Computed values

## cubic Ge₃N₄ (space group I4̄3d, cubic)
PBEsol results
volume: 11.3 Å³ per atom

## VSnS4 (space group P2/m)
LDA results
volume: 18.6 Å³ per atom

## beta-GaSe
r2SCAN+D3(BJ) results
volume: 24.5 Å³ per atom
measured: volume 24.24 Å³/atom (diffraction)

## PtNiSi (space group I-4m2)
SevenNet-0 (machine-learned potential) results
volume: 14.2 Å³ per atom

## orthorhombic KNaTe (space group Pnma, orthorhombic)
PBE results
volume: 34.8 Å³ per atom
measured: volume 33.78 Å³/atom (diffraction)

## Zn3HgS2Te2 (space group P3m1)
Stillinger-Weber (force field) results
volume: 25.4 Å³ per atom

## tetragonal Co₂PtNiAl₄ (space group P4/mmm, tetragonal)
PBEsol results
volume: 12.1 Å³ per atom

## Hf3ZrO8 (space group P1)
PBEsol results
volume: 11.0 Å³ per atom

## orthorhombic HfWO₅ (space group Pmma, orthorhombic)
PBE results
volume: 12.7 Å³ per atom

## AuInTe2 (space group P3m1)
PET-MAD-S 1.6 (machine-learned potential) results
volume: 33.9 Å³ per atom

## tetragonal TiSiO₄ (space group I4̄m2, tetragonal)
PET-MAD-S 1.6 (machine-learned potential) results
volume: 10.0 Å³ per atom

## rhombohedral CaZrSb₂ (space group R3̄m, rhombohedral)
PBE results
volume: 28.3 Å³ per atom

## HfWTe8 (space group P422)
SevenNet-0 (machine-learned potential) results
volume: 30.9 Å³ per atom

## cubic Na₄BrF₃ (space group Pm3̄m, cubic)
r2SCAN results
volume: 16.7 Å³ per atom

## tetragonal Hf₂ZrTiO₈ (space group I4̄2m, tetragonal)
MACE-MPA-0 (machine-learned potential) results
volume: 11.2 Å³ per atom

## cubic Si₄GeC₃ (space group P4̄3m, cubic)
LDA results
volume: 12.3 Å³ per atom

## orthorhombic CsI₃ (space group Pnma, orthorhombic)
PBEsol results
volume: 46.5 Å³ per atom
measured: volume 47.45 Å³/atom (diffraction)

## R8 Ge
PBE results
volume: 21.6 Å³ per atom
measured: Ge (Fd-3m): volume 22.64 Å³/atom (298 K, diffraction)

## orthorhombic In₃As₂P (space group Cmc2₁, orthorhombic)
BLYP+D3(BJ) results
volume: 28.2 Å³ per atom

## triclinic ZrTi₂Si₃O₁₂ (space group P1, triclinic)
PBEsol results
volume: 16.3 Å³ per atom

## rock salt CdS
r2SCAN results
volume: 20.3 Å³ per atom
measured: CdS (F-43m): volume 24.81 Å³/atom (diffraction)

## rhombohedral AlBN₂ (space group R3m, rhombohedral)
PBEsol results
volume: 8.2 Å³ per atom

## orthorhombic SnSiGe₂ (space group Fmm2, orthorhombic)
MACE-MPA-0 (machine-learned potential) results
volume: 20.8 Å³ per atom

## tetragonal Ga₂PN (space group P4̄m2, tetragonal)
PET-OMat-S (machine-learned potential) results
volume: 16.0 Å³ per atom